[r2SCAN] NaInSe₂ (R3̄m): heat of formation = -1.01 eV per atom
[r2SCAN] Tb₃Au₃Ga₈(123) surface (Immm): surface energy σ = 0.96 J/m²
[RPBE] RhPdB(010) surface (Fdd2), slab: large: OH adsorption energy using the revised PBE functional of Hammer, Hansen and Nørskov = -0.79 eV
[r2SCAN] AgZnGaTe3 (Cm): B0 = 47 GPa
[r²SCAN+U+rVV10] MgMn₂SnO₆ (R3): mean atomic volume = 10.7 Å^3/atom
[HSE06] Li₃NdP₂ (P3̄m1): heat of formation = -1.12 eV per atom
[r²SCAN+rVV10] AgCd₂GaSe₂S₂ (Fmm2): heat of formation = -0.66 eV per atom
[r2SCAN] YIr₄B₄ (P4₂/nmc): net magnetic moment μ = 0.00 μB/atom
[HSE06+D3] LiAgV₂O₄F₄ (P2/c): calculated Eg (direct) = 3.48 eV, mass density = 4.36 g cm⁻³, energy relative to competing phases = -22 meV per atom
[r2SCAN] β-gallium sesquiselenide: shear modulus = 23 GPa, tensile modulus = 57 GPa; vs observed: Ga2Se3 (F-43m): Young's modulus 60.5 GPa (Berkovich nanoindentation)
[HSE06] Ag₄BeGe₂S₇ (Cc): heat of formation = -0.42 eV per atom
[r2SCAN] Sm2GaTe (R-3m): mean atomic volume = 29.1 Å^3/atom